DFT results

According to r2SCAN meta-GGA, rhombohedral CoAgSn6 in R-3 has a density of states within about 0.2 eV of the Fermi energy of 0.445 states/eV per atom.

At the DFT (PBEsol) level, rhombohedral In2Al5P4As3 in R3m shows a me* of 0.34 m_0.

At the r2SCAN+D3(BJ) level, Mo2S3Se in R3m shows a calculated minimum direct band gap of 1.000 eV.

At the HSE06 hybrid DFT level, rhombohedral CdHg2ZnTe4 in R3m shows a density of 6.705 g/cc, an average nearest-neighbor distance of 2.773 Å, a unit-cell edge length a of 4.567 Å, a length of lattice vector c of 44.80 Å and a mean distance between the cadmium site and the 4 closest atoms of 2.824 Å.

According to r2SCAN+SOC, tetragonal Pd4Co5 in I4/mmm (nonmagnetic calculation) (remark: doubtful: it includes the strain energy of another functional's geometry) has an E − E(FM start) of 764.5 meV per Co atom.

At the PBEsol+SOC level, orthorhombic MgMnO3 in Cmcm (remark: not the ground state; doubtful: the gap is so narrow that the bands may be crossed or inverted) shows a calculated band gap of 0.09 eV.

According to SevenNet-0 (machine-learned potential), Pb2SnS3 in Immm (started as Immm) has a modulus of rigidity (Hill average) of 21.04 GPa, a Young's modulus (Voigt–Reuss–Hill average) of 55.31 GPa, a Poisson's ratio (Voigt–Reuss–Hill average) of 0.315, a longitudinal sound speed in the polycrystalline material of 3.432 km s⁻¹, a transverse elastic wave velocity in the polycrystal of 1.785 km s⁻¹ and a Debye temperature derived from elastic moduli of 199.8 K.

According to HSE06+D3(BJ), monoclinic Hf2PtS2Se4 in Cm (+1% [001] uniaxial strain) has a me* of 1.38 m_0.

At the DFT (PBEsol) level, monoclinic RbAlP in C2/m (+1.6% [010] uniaxial strain) shows a me* of 0.43 m_0.

At the r2SCAN+rVV10 level, triclinic C16H20Te2 in P-1 shows a volume of 10.1 Å3/atom.

At the MS-B86bl level, monoclinic Rb2Au2HfTe4 in C2/m shows a calculated band gap of 0.00 eV.

At the DFT-LDA level, cubic CrAl in Fd-3m (ε_biax = +3% in the (110) plane, all other strains zero) shows a maximum local spin moment of 0.954 μ_B, a magneto-crystalline anisotropy energy per atom (positive values indicate an easy axis) of -0.002 meV/atom, a magnetocrystalline anisotropy energy density (positive for an easy axis) of -0.025 MJ/m³, a mL (most magnetic element) of -0.003 μ_B, an E_strained − E_unstrained of 23.50 meV/atom and an average in-plane normal stress (+ tensile, − compressive) of 9.512 GPa.

According to DFT (PBEsol), trigonal Ag3HfRh8 in P3m1 has a density of states within about 0.4 eV of the Fermi energy of 1.020 states/eV per atom, a modulus of rigidity (Hill average) of 60.14 GPa, a Young's modulus (Voigt–Reuss–Hill average) of 164.8 GPa, a single-crystal elastic constant C11 of 328.1 GPa, a single-crystal elastic constant C12 of 169.3 GPa and a single-crystal elastic constant C13 of 145.3 GPa.

According to Stillinger-Weber (force field), trigonal CdZn3S3Se in P3m1 has a lowest ω_opt(Γ) (< 0 if imaginary) of 57.81 cm^-1.

At the r2SCAN+D3(BJ) level, beta-V2O5 in P2_1/m (biaxial ε∥ = +2%, (001) plane) (remark: doubtful) shows a me* of 1.21 m_0.

At the DFT (PBEsol) level, monoclinic FePtCuNi2 in Cm (R3m ordered phase, 40% dissimilar pairs) shows a volume of 12.0 Å3/atom.

According to DFT (PBEsol), FeTlAl in I4mm has a density of 9.804 g/cc, an average nearest-neighbor distance of 2.560 Å, a unit-cell edge length a of 3.165 Å and a mean distance between the thallium site and the 10 closest atoms of 2.953 Å.

According to PBEsol+SOC, Gd2C in R-3m (-2% uniaxial strain along [0001]) has a magnetic moment of 5.08 μB per atom. Measurements on unstrained Gd2C (anti-CdCl2-type layered rhombohedral, R-3m) find a saturation moment per atom of 5.2 μB (single crystal, 2 K, vibrating sample magnetometry).

According to DFT (PBEsol), tetragonal MnGa2Se4 in I-4 (+1% [001] uniaxial strain) has a magnetic moment of 0.71 μB per atom.

According to PBEsol+DMFT, tetragonal Nb4N5 in I4/m has a largest local d moment surviving at long times in the paramagnet of 0.065 μ_B, a largest instantaneous d-shell magnetic moment of 1.551 μ_B and a m*/m_band of 1.073.

At the r2SCAN meta-GGA level, monoclinic Hf3Zr2N4 in C2/m (biaxial ε∥ = +1.2%, (001) plane) shows a volume of 13.2 Å3/atom.

According to DD-r2SCANH, cubic Rb2LiNF6 in Fm-3m has a calculated band gap of 5.99 eV.

According to DFT-LDA, TiAg6Al in Pmm2 has a magnetic moment of 0.00 μB per atom.

According to r2SCAN meta-GGA, orthorhombic Al2ZrO5 in Cmcm (remark: without LO-TO splitting) has a top zone-centre optical mode of 857 cm^-1.